formula  symmetry  case  observed  method  result
InP  -  -0.75% equibiaxial strain in (111)  unstrained InP (F-43m): band gap = 1.35 eV (300 K)  HSE06@PBE  theoretical Eg 1.38 eV
beta-Mg2Si  -  -2.25% axial strain in the [110] direction  -  DFT-PBE  ΔE vs. the undeformed cell 3.830 meV atom⁻¹; uniaxial stress (+ tensile, − compressive) -2.501 GPa
B2 ScAg  Pm-3m  +1% axial strain in the [001] direction  unstrained ScAg (Pm-3m): volume = 19.86 Å³/atom (diffraction)  DFT-PBE  V/N 20.3 A^3/atom
monoclinic ZnWO4  -  -  volume = 11.03 Å³/atom (diffraction)  DFT-PBEsol  V/N 11.0 A^3/atom